Simulation summary

* trigonal In₃Cu₂Co₂Sb₃ [P3m1, #156]: DFT (r2SCAN) volume 19.3 Å³/atom
* monoclinic La₂AgSb₂O [C2/m, #12]: DFT-PBEsol volume 24.6 Å³/atom
* orthorhombic Ta₇W [Cmmm, #65], uniaxial strain ∥ [100]: -1%: PET-MAD-S 1.6 (machine-learned potential) volume 17.8 Å³/atom
* monoclinic Nb₃WTe₂S₂Se₄ [Pm, #6]: r2SCAN+rVV10 volume 22.7 Å³/atom
* monoclinic Bi₂S₃ [P2₁/m, #11]: DFT (r2SCAN) volume 29.3 Å³/atom; vs experimental value: Bi2S3 (Pnma): volume 25.36 Å³/atom (diffraction)
* tetragonal AgCd₅ [I4/mcm, #140]: DFT-PBEsol volume 21.2 Å³/atom
* NaSbSe2 [R-3m]: DFT (r2SCAN) volume 25.7 Å³/atom
* triclinic GaVSe₄ [P-1, #2]: DFT (r2SCAN) (remark: doubtful: this method may have relaxed the cell to another structure than the given one) volume 21.3 Å³/atom
* tetragonal WZnSi₂ [I-4m2, #119]: DFT-PBEsol volume 13.8 Å³/atom
* monoclinic TiSn₃SSe₇ [Pm, #6], under biaxial strain of -0.8% in the (001) plane: r2SCAN+D3(BJ) volume 24.8 Å³/atom
* trigonal Ag₃Sn₄ [P-3m1, #164]: DFT (r2SCAN) volume 23.9 Å³/atom
* tetragonal Ag₅Au₂ [I4/mmm, #139], under biaxial strain of +2% in the (100) plane: r2SCAN+D3(BJ) volume 17.4 Å³/atom